DFT results

According to vdW-DF-cx, cubic AlIrTiSr (F4̄3m, no. 216) has a Voigt–Reuss–Hill shear modulus of 11.03 GPa, a Hill-averaged Young's modulus of 32.06 GPa, an elastic stiffness c11 of 170.8 GPa, an elastic stiffness c12 of 87.55 GPa and an elastic stiffness c44 of 2.45 GPa.
At the PET-OMat-S (machine-learned potential) level, ReRuIr4 (P2/m) shows a Voigt–Reuss–Hill shear modulus of 198.0 GPa, a Hill-averaged Young's modulus of 493.4 GPa, a Poisson's ratio (Hill) of 0.246, a longitudinal acoustic velocity (polycrystalline average) of 5.392 km/s, an isotropic aggregate V_S of 3.130 km/s and a Debye temperature from elastic constants of 424.4 K.
According to PET-MAD-S 1.6 (machine-learned potential), NbPd2Au (R-3m) (on the lattice of VPd2Au) has a Voigt–Reuss–Hill shear modulus of 26.34 GPa, a Hill-averaged Young's modulus of 75.47 GPa, an elastic stiffness c11 of 212.2 GPa, an elastic stiffness c12 of 170.5 GPa, an elastic stiffness c13 of 152.2 GPa and an elastic stiffness c33 of 332.5 GPa.
At the r2SCAN level, orthorhombic PbK₂I₄ (Imma, no. 74) shows a Voigt–Reuss–Hill shear modulus of 8.04 GPa, a Hill-averaged Young's modulus of 20.61 GPa, a Poisson's ratio (Hill) of 0.281, a longitudinal acoustic velocity (polycrystalline average) of 2.471 km/s and an isotropic aggregate V_S of 1.363 km/s.
At the BEEF-vdW level, tetragonal LaKCl₄ (P4/mmm, no. 123) shows a Voigt–Reuss–Hill shear modulus of 12.71 GPa, a Hill-averaged Young's modulus of 33.13 GPa, an elastic stiffness c11 of 54.49 GPa, an elastic stiffness c12 of 29.67 GPa and an elastic stiffness c13 of 12.70 GPa.
At the MACE-MPA-0 (machine-learned potential) level, SrPd2Si2 (P4/nmm) shows a Voigt–Reuss–Hill shear modulus of 35.60 GPa, a Hill-averaged Young's modulus of 94.27 GPa, an elastic stiffness c11 of 147.7 GPa, an elastic stiffness c12 of 44.55 GPa, an elastic stiffness c13 of 72.54 GPa and an elastic stiffness c33 of 128.8 GPa.
According to MACE-MPA-0 (machine-learned potential), monoclinic Lu₃GeS₂ (C2/c, no. 15) has a Voigt–Reuss–Hill shear modulus of 51.72 GPa, a Hill-averaged Young's modulus of 129.6 GPa, a Poisson's ratio (Hill) of 0.253, a longitudinal acoustic velocity (polycrystalline average) of 4.245 km/s, an isotropic aggregate V_S of 2.441 km/s and a Debye temperature from elastic constants of 292.1 K.
At the PET-OMAD-S (machine-learned potential) level, AuGa2PSe2 (I-4m2) shows a Voigt–Reuss–Hill shear modulus of 26.38 GPa, a Hill-averaged Young's modulus of 70.29 GPa, an elastic stiffness c11 of 105.0 GPa, an elastic stiffness c12 of 39.25 GPa, an elastic stiffness c13 of 60.31 GPa and an elastic stiffness c33 of 102.7 GPa.
As measured, HgSe (F-43m) has a shear modulus of 14.8 GPa (isotropic average of measured elastic constants). According to AM05, wurtzite HgSe has a Voigt–Reuss–Hill shear modulus of 11.46 GPa, a Hill-averaged Young's modulus of 32.01 GPa, an elastic stiffness c11 of 69.29 GPa, an elastic stiffness c12 of 48.76 GPa, an elastic stiffness c13 of 38.15 GPa and an elastic stiffness c33 of 75.61 GPa.
According to MACE-MPA-0+D3(BJ) (machine-learned potential), orthorhombic TaLiS₃ (Pnma, no. 62) has a Voigt–Reuss–Hill shear modulus of 34.08 GPa, a Hill-averaged Young's modulus of 83.32 GPa, a Poisson's ratio (Hill) of 0.222, a longitudinal acoustic velocity (polycrystalline average) of 4.267 km/s, an isotropic aggregate V_S of 2.549 km/s and a Debye temperature from elastic constants of 320.6 K.
According to PET-OMat-S (machine-learned potential), CsFeF6 (R-3) has a Voigt–Reuss–Hill shear modulus of 5.58 GPa, a Hill-averaged Young's modulus of 14.55 GPa, an elastic stiffness c11 of 25.56 GPa, an elastic stiffness c12 of 6.08 GPa, an elastic stiffness c13 of 5.83 GPa and an elastic stiffness c33 of 24.83 GPa.
According to MACE-MPA-0 (machine-learned potential), Mg3Hg2Se2Te3 (Imm2) has a Voigt–Reuss–Hill shear modulus of 13.07 GPa, a Hill-averaged Young's modulus of 34.82 GPa, a Poisson's ratio (Hill) of 0.332, a longitudinal acoustic velocity (polycrystalline average) of 3.196 km/s, an isotropic aggregate V_S of 1.603 km/s and a Debye temperature from elastic constants of 166.7 K.
At the SevenNet-0 (machine-learned potential) level, hexagonal FeHfSb (P6₃mc, no. 186) shows a Voigt–Reuss–Hill shear modulus of 34.16 GPa, a Hill-averaged Young's modulus of 94.22 GPa, an elastic stiffness c11 of 191.3 GPa, an elastic stiffness c12 of 140.1 GPa, an elastic stiffness c13 of 93.33 GPa and an elastic stiffness c33 of 157.3 GPa.
At the PET-MAD-S 1.6 (machine-learned potential) level, tetragonal Cd₃Be₂SSe₄ (I4̄m2, no. 119) shows a Voigt–Reuss–Hill shear modulus of 23.88 GPa, a Hill-averaged Young's modulus of 63.22 GPa, an elastic stiffness c11 of 94.74 GPa, an elastic stiffness c12 of 30.33 GPa, an elastic stiffness c13 of 49.10 GPa and an elastic stiffness c33 of 94.29 GPa.
According to MACE-MPA-0 (machine-learned potential), orthorhombic Sn₂CaTe₃ (Immm, no. 71) has a Voigt–Reuss–Hill shear modulus of 20.64 GPa, a Hill-averaged Young's modulus of 52.18 GPa, a Poisson's ratio (Hill) of 0.264, a longitudinal acoustic velocity (polycrystalline average) of 3.421 km/s, an isotropic aggregate V_S of 1.937 km/s and a Debye temperature from elastic constants of 199.5 K.
At the MACE-MPA-0 (machine-learned potential) level, tetragonal SnCo₂Pt₅ (I4/mmm, no. 139) shows a Voigt–Reuss–Hill shear modulus of 62.69 GPa, a Hill-averaged Young's modulus of 171.0 GPa, an elastic stiffness c11 of 290.7 GPa, an elastic stiffness c12 of 188.6 GPa, an elastic stiffness c13 of 171.8 GPa and an elastic stiffness c33 of 248.0 GPa.